| compound | space group | case | theory | result | experimental value |
|---|---|---|---|---|---|
| SbSiSeS₂ | P1̄ | - | rev-vdW-DF2 | mean atomic volume 24 A^3/atom | - |
| La₃AcO₄Cl₄ | Pmm2 | - | HSE | ΔH_f -3.3 eV/atom | - |
| Na₇Fe₆O₁₃ | R3̄ | - | r2SCAN+U | calculated E_g^dir 0.66 eV | - |
| BaCuP₇ | P2₁ | - | HSE | calculated E_g^dir 2.00 eV | - |
| CsCoF₆ | C2/m | - | r2SCAN+U | maximum atomic magnetic moment μ_max 1.57 Bohr magnetons; J_s 0.00 T; FM stabilisation energy against the most favourable competing order -1 meV per magnetic atom | - |
| Sc₂FeRu | I4/mmm | - | r²SCAN | ρ_calc 6.07 g/cm3; atomization energy per atom 5.01 eV/atom; density of states at the Fermi level 0.491 per eV per atom | - |
| BaRh₃PbBi | P6̄m2 | - | r²SCAN | ρ_calc 10.63 g/cm3; decomposition energy ΔE_d (compound minus competing phases) 89 meV per atom; atomization energy per atom 4.24 eV/atom; density of states at the Fermi level 0.30 per eV per atom | - |
| LuThTaO6 | P-6 | - | r²SCAN | ΔH_f -3.5 eV/atom | - |
| GdHg₂Cd | Fm3̄m | - | r²SCAN | net magnetization 0.0 μB per atom | - |
| Cs₃NaTe | Pnma | spin-restricted | GGA-PBE | mean atomic volume 79 A^3/atom | - |
| SrMnO₂ | Pmmn | - | r2SCAN+U | calculated energy band gap 1.8 eV | - |
| Mg₂NiSn | P6₃/mmc | - | r²SCAN | ΔH_f -0.2 eV/atom | - |
| Au₂SiS₄ | P2/c | - | HSE | calculated E_g^dir 1.59 eV | - |
| CaC2-III | C2/m | - | r²SCAN | mean atomic volume 16 A^3/atom | CaC2 (P-1): volume = 16.32 Å³/atom (diffraction) |
| NaLi₂AlH₆ | C2/c | - | r²SCAN | ρ_calc 1.28 g/cm3; decomposition energy ΔE_d (compound minus competing phases) 16 meV per atom; atomization energy per atom 2.49 eV/atom | - |
| Ra₂LaBiO₆ | P4/mnc | - | r²SCAN | net magnetization 0.0 μB per atom | - |
| MgCl₂ | P6̄2m | - | vdW-DF-cx | ΔH_f -1.8 eV/atom | MgCl2 (R-3m): formation enthalpy = -641.32 kJ/mol (298.15 K) |
| YFe₃CoB₄ | P2₁/m | - | r²SCAN | maximum atomic magnetic moment μ_max 1.69 Bohr magnetons; J_s 0.33 T; absolute spin polarisation at the Fermi level 10 % | - |
| CaVS₂ | R3̄m | - | r²SCAN | ΔH_f -1.8 eV/atom | - |
| Na₂(N₃)F | C2/m | - | r²SCAN | net magnetization 0.0 μB per atom | - |
| ScMgAg | P4/nmm | - | r²SCAN | net magnetization 0.3 μB per atom | - |
| Al4(PO4)3(OH)3 | C2/c | - | r²SCAN | mean atomic volume 10 A^3/atom | volume = 9.54 Å³/atom (diffraction) |
| CaPt₅Zn₂ | I4/mmm | - | r²SCAN | net magnetization 0.0 μB per atom | - |
| CuMg₂GaS₄ | Pmn2₁ | - | r2SCAN+rVV10 | mean atomic volume 20 A^3/atom | - |
| Cs₂PtAs₂ | Cmcm | - | r2SCAN+rVV10 | ΔH_f -0.7 eV/atom | - |
| WReOs₂B₂ | P3m1 | - | r²SCAN | ΔH_f -0.2 eV/atom | - |
| LuTaO₄ | I4₁/a | - | HSE | ΔH_f -3.3 eV/atom | - |
| SrCaRhH₅ | Imm2 | - | r²SCAN | net magnetization 0.0 μB per atom | - |
| Mn₂RhHg | I4/mmm | - | r²SCAN | calculated energy band gap 0.0 eV | - |
| Hg₂CoTaO₆ | R3̄ | - | r²SCAN | net magnetization 0.0 μB per atom | - |
| LiPrOSe | P4/nmm | - | GGA-PBE | ΔH_f -2.3 eV/atom | - |
| Cu3Au-type LiAu₃ | - | - | r²SCAN | mean atomic volume 16 A^3/atom | volume = 15.68 Å³/atom (diffraction) |